Benchmark for aragonite-type PbCO3

Formation energy: calculated: r2SCAN+D4 -1.528 eV/atom; DFT-PBEsol -1.442 eV/atom; DFT-PBE -1.393 eV/atom; rVV10 -1.505 eV/atom; DFT (LDA) -1.633 eV/atom; DFT (r2SCAN) -1.494 eV/atom; MACE-MPA-0 (machine-learned potential) -1.581 eV/atom; BEEF-vdW, with its ensemble's spread -1.421 eV/atom; B3LYP -1.467 eV/atom; hybrid DFT (HSE06) -1.398 eV/atom; revTPSS -1.354 eV/atom; PET-OMat (a learned potential that was trained on PBE), at its own relaxed structure and not DFT's -1.394 eV/atom; PBE0 -1.411 eV/atom; optB86b-vdW -1.495 eV/atom | expt.: -699.6 kJ/mol, or -1.45 eV/atom (formation enthalpy, orthorhombic, 298 K)
Bulk modulus: calculated: r2SCAN+rVV10 70 GPa; DFT (r2SCAN) 65.9 GPa | expt.: 63 GPa (powder, high-pressure X-ray diffraction)
Density: calculated: r2SCAN+rVV10 6.73 g/cm³; DFT-PBE 6.296 g/cm³; DFT (r2SCAN) 6.58 g/cm³; DFT-PBEsol 6.674 g/cm³; hybrid DFT (HSE06) 6.45 g/cm³; HSE06+D3 6.62 g/cm³ | expt.: 6.55 g/cm³ (cerussite, from specific gravity); 6.5 g/cm³ (cerussite, approximate value)
Cohesive energy: calculated: RPA, on the r2SCAN structure 4.97 eV/atom; diffusion Monte Carlo, on the r2SCAN structure 5.27 eV/atom; DFT (r2SCAN) 5.28 eV/atom; DFT-PBE 5.43 eV/atom; r2SCAN+rVV10 5.4 eV/atom | expt.: 2358.3 kJ/mol, or 4.8884 eV per atom (298 K)
Highest zone-center phonon (calculated without LO-TO splitting): calculated: DFT (r2SCAN) 1493 cm⁻¹; DFT-PBEsol 1476 cm⁻¹ | expt.: 1477 cm⁻¹ (298 K, Raman spectroscopy)
Volume: calculated: PET-MAD (a learned potential that was trained on r2SCAN), at its own relaxed structure and not DFT's 13.57 Å³/atom; hybrid DFT (HSE06) 13.75 Å³/atom; r2SCAN+rVV10 13.19 Å³/atom; DFT (r2SCAN) 13.49 Å³/atom; PBE0 13.72 Å³/atom; DFT-PBEsol 13.3 Å³/atom; HSEsol 13.18 Å³/atom; LAK 13.98 Å³/atom; DFT-PBE 14.09 Å³/atom; vdW-DF3-opt2 13.46 Å³/atom; vdW-DF-cx 13.35 Å³/atom; DFT (LDA) 12.7 Å³/atom; r2SCAN+D4 13.33 Å³/atom; r2SCANh 13.43 Å³/atom | expt.: 13.50 Å³/atom (diffraction); 13.54 Å³/atom (diffraction)